First-principles data

Formula	Space group	System	Method	Remark	Highest zone-center phonon [cm⁻¹]	lab value
GaHg₂AgS₄	No. 121	-1% biaxial strain in the (001) plane	r2SCAN	without LO-TO splitting	332	-
K2Mg2Si2O7	P-31m	-	HSE06	without LO-TO splitting	936	-
AlNiSc₂	No. 123	on the lattice of Sc2NiIn	HSE06	without LO-TO splitting	228	-
LaGe2NbO8	I-4	-	PET-MAD-S 1.6+D3(BJ) (machine-learned potential)	without LO-TO splitting	785	-
AlNiMnTi	No. 216	-	PET-OMat-S (machine-learned potential)	without LO-TO splitting	334	-
Al₂TlIn₂Sb₅	No. 44	at 1.5 GPa	PBEsol	without LO-TO splitting	316	-
AlGa₃N₃As	No. 6	-2.4% biaxial strain in the (001) plane	r2SCAN	without LO-TO splitting	670	-
Sn3As2SeS5	P1	+1% biaxial strain in the (010) plane	SOGGA	without LO-TO splitting	350	-
pyrochlore lutetium dititanate	No. 227	-	PBEsol	without LO-TO splitting	786	-
Cd₂NiCo	No. 123	-	SevenNet-0 (machine-learned potential)	doubtful: it relaxed to a cell whose proportions differ from the given one's by over 8%; without LO-TO splitting	207	-
Zn2HgAsI3	Pm	-	PET-OMAD-S (machine-learned potential)	without LO-TO splitting	256	-
Hf₂GeS₄Se₂	No. 8	-	r²SCAN+D3(BJ)	without LO-TO splitting	360	-
Hf4AlN2Te	P-6m2	-	PBEsol	without LO-TO splitting	512	-
CdBe₃Te₄	No. 215	-	PBEsol	without LO-TO splitting	477	-
TlGaPBi	No. 9	-	PBEsol	without LO-TO splitting	341	-
AlInPAs	No. 9	-	PBEsol	without LO-TO splitting	427	-
HgZn3TeSe3	Pm	-	PBEsol	without LO-TO splitting	216	-
Ba3HfZr2O9	P-3m1	+1.12% shear strain between [0001] and [11-20]	HSE06	without LO-TO splitting	796	-
Rh₃ScB₂	No. 191	+3% shear strain between [0001] and [1-100]	PBEsol	without LO-TO splitting	665	-
NiAs-type BaO	P63/mmc	+2% biaxial strain in the (10-10) plane	PET-OMAD-S+D3(BJ) (machine-learned potential)	without LO-TO splitting	420	unstrained BaO (Fm-3m): highest zone-centre phonon = 146 cm⁻¹ (infrared TO mode)
Al₃Au₅AgZr₃	No. 44	-	PET-OMat-S (machine-learned potential)	without LO-TO splitting	235	-
Mn₂C	No. 140	-	r2SCAN	without LO-TO splitting	407	-
SnInCu₂Pd₂	No. 107	-	HSE06	without LO-TO splitting	195	-
InTlS	No. 63	-0.8% biaxial strain in the (001) plane	PBEsol	without LO-TO splitting	208	-
Cr₂SiMoC₄	No. 156	on the lattice of Ti2SiMoC4	PET-OMat-S (machine-learned potential)	without LO-TO splitting	646	-
Rb3CdH5	I4/mcm	+1.6% biaxial strain in the (001) plane	PBEsol	without LO-TO splitting	1430	-
Ir₂RhNb	No. 123	-	PET-OMAD-S (machine-learned potential)	without LO-TO splitting	196	-
Ba3HgN2O	P4/mmm	-	r2SCAN	without LO-TO splitting	573	-
Al₃PtNb₂	No. 65	-	BEEF-vdW	without LO-TO splitting	333	-
Cd₂GeSiAs₄	No. 121	-	r2SCAN	without LO-TO splitting	383	-
KMg₄SbBi₂	No. 123	+1.6% uniaxial strain along [001]	HSE06	without LO-TO splitting	268	-
In₃AuBa₂	No. 8	-1.5% biaxial strain in the (001) plane	PBEsol	without LO-TO splitting	145	-